Task: estimate the BEEF-vdW result for Pd5In2Cu (I4/mmm).
Answer: volume per atom 16.6 Å^3/atom

Q: What does GGA-PBEsol give for ordered In0.5Ga0.5P0.25As0.75 (P3m1) (+1.2% strain applied along the [0001] axis)?
A: The volume per atom is 24.9 Å^3/atom.

Task: estimate the GGA-PBEsol result for ZrF4 (Fdd2).
Answer: volume per atom 15.3 Å^3/atom
In the lab, ZrF4 (P42/m) shows a volume of 12.04 Å³/atom (293 K, diffraction).

Task: estimate the HSE result for Zr2O (P-3m1).
Answer: volume per atom 15.9 Å^3/atom

Q: What does r2SCAN+D3(BJ) give for C2N2 (Pbca) (pressurized to 1 GPa)?
A: The volume per atom is 14.8 Å^3/atom.

Q: What does vdW-DF2 give for cubic InN (+0.8% equibiaxial strain in (001))?
A: The volume per atom is 17.3 Å^3/atom.
In the lab, unstrained InN (P63mc) shows a volume of 15.39 Å³/atom (diffraction).

Task: estimate the optB88-vdW result for MgZr2Rh (P4mm) (+1% strain applied along the [110] axis).
Answer: volume per atom 19.8 Å^3/atom

Q: What does r²SCAN give for TiCu3In4 (P4/mmm)?
A: The volume per atom is 17.4 Å^3/atom.

Task: estimate the r²SCAN result for Cs2Li4Br5Cl (I-42m) (pressurized to 1 GPa).
Answer: volume per atom 27.8 Å^3/atom

Task: estimate the MACE-MPA-0 (machine-learned potential) result for NbPd (Pmma).
Answer: volume per atom 16.3 Å^3/atom

Task: estimate the GFN1-xTB (tight binding) result for Sn2Ge5C (Cmm2) (+0.8% equibiaxial strain in (100)).
Answer: volume per atom 22.3 Å^3/atom

Task: estimate the MACE-MPA-0+D3(BJ) (machine-learned potential) result for ordered Ba1.5Sr1.5OSe2 (C2).
Answer: volume per atom 28.1 Å^3/atom

Task: estimate the r²SCAN result for YPd3P (I4mm).
Answer: volume per atom 17.3 Å^3/atom

Task: estimate the BEEF-vdW result for ordered LaTa1.5Nb0.5Ru3 (I4mm).
Answer: volume per atom 18.3 Å^3/atom

Task: estimate the PET-OMAD-S (machine-learned potential) result for Cd5SSe2Te2 (R3m).
Answer: volume per atom 23.6 Å^3/atom

Task: estimate the r²SCAN result for CaFeO2 (C2/m).
Answer: volume per atom 11.9 Å^3/atom
When CaFeO2 (P4/mmm) is measured, the volume is 12.69 Å³/atom (diffraction).

Q: What does PET-OMAD-S (machine-learned potential) give for HfGe (Cmcm)?
A: The volume per atom is 17.9 Å^3/atom.

Task: estimate the GGA-PBEsol result for SnAg4In3 (P-6m2).
Answer: volume per atom 20.7 Å^3/atom

Q: What does r²SCAN give for Cd4S2SeTe (Cm)?
A: The volume per atom is 28.5 Å^3/atom.

Q: What does PET-OMAD-S (machine-learned potential) give for ideal β-cristobalite GeO2?
A: The volume per atom is 20.9 Å^3/atom.
In the lab, GeO2 (P42/mnm) shows a volume of 9.26 Å³/atom (diffraction).

Task: estimate the HSE result for Pb5Se3Te2 (R3m).
Answer: volume per atom 41.5 Å^3/atom

Q: What does GGA-PBEsol give for MgTiIrIn (F-43m)?
A: The volume per atom is 16.3 Å^3/atom.

Q: What does GGA-PBEsol give for NiCu2Sn4 (C2/m)?
A: The volume per atom is 18.6 Å^3/atom.

Task: estimate the GGA-PBEsol result for VFeF6 (R-3).
Answer: volume per atom 13.7 Å^3/atom

Q: What does r²SCAN give for Y2ZnIn (Fm-3m) (+1% equibiaxial strain in (110))?
A: The volume per atom is 25.1 Å^3/atom.

Task: estimate the LDA result for ZnAsSe (P-3m1).
Answer: volume per atom 24.7 Å^3/atom

Q: What does r²SCAN give for Zn2OS (Cm)?
A: The volume per atom is 15.2 Å^3/atom.

Q: What does r2SCAN+D3(BJ) give for GeS2 (P42/nmc)?
A: The volume per atom is 22.1 Å^3/atom.
Experiment gives GeS2 (I-42d) a volume of 22.88 Å³/atom (diffraction).

Q: What does MS0 give for Ni3PdSi8 (Pm-3m)?
A: The volume per atom is 13.8 Å^3/atom.

Task: estimate the PET-OMat-S (machine-learned potential) result for BeZnGe2N4 (I-4) (pressurized to 4.5 GPa).
Answer: volume per atom 10.3 Å^3/atom

Q: What does PET-OMAD-S (machine-learned potential) give for MoPbO4 (P213)?
A: The volume per atom is 16.5 Å^3/atom.
In experiments on MoPbO4 (I41/a), the volume is 14.88 Å³/atom (diffraction).

Task: estimate the HSE result for KLiCu2Br4 (I222).
Answer: volume per atom 29.4 Å^3/atom